Compound, Symmetry, Functional, Remark, ΔEf [eV atom⁻¹], observed
Na₂InSbIBr₅, P1, MS2, doubtful: it includes the strain energy of another functional's geometry, -1.04, -
Ni₂Cu₃, C2/m, r²SCAN+rVV10, -, 0.05, -
SrRhF6, R-3, r2SCAN, -, -2.68, -
Be2Pb3S3Se2, R-3m, HSE06, -, -0.37, -
Mg₆SeS₅, P6̄2m, WC, doubtful: it includes the strain energy of another functional's geometry, -1.45, -
In₃Al₂P₂Sb₃, R3m, PET-OMAD-S (machine-learned potential), -, -0.11, -
Be₃CdZn₃S₇, R3m, LDA, doubtful: it includes the strain energy of another functional's geometry, -0.91, -
BaSe2S, P-421m, r2SCAN, -, -1.22, -
AgCu₂Pt, P6̄m2, mBEEF, -, -0.02, -
Rb₂CaMgBi₂, P4̄m2, LDA, -, -0.71, -
SnTe₃, P4/mmm, HSE06, -, -0.05, -
Al₂SSe₂, C2/m, r²SCAN+D3(BJ), -, -1.05, -
ZrPd₂, I4/mmm, r2SCAN, -, -0.80, -
PtCo₃, Pm3̄m, LDA, -, -0.02, -
NbNi3, Pm-3n, LAK, doubtful: it includes the strain energy of another functional's geometry, -0.05, "NbNi3 (Pmmn): formation enthalpy = -127.2 kJ/mol (powder, calorimetry)"
Pb₂C, I4̄m2, HSE06, -, 1.15, -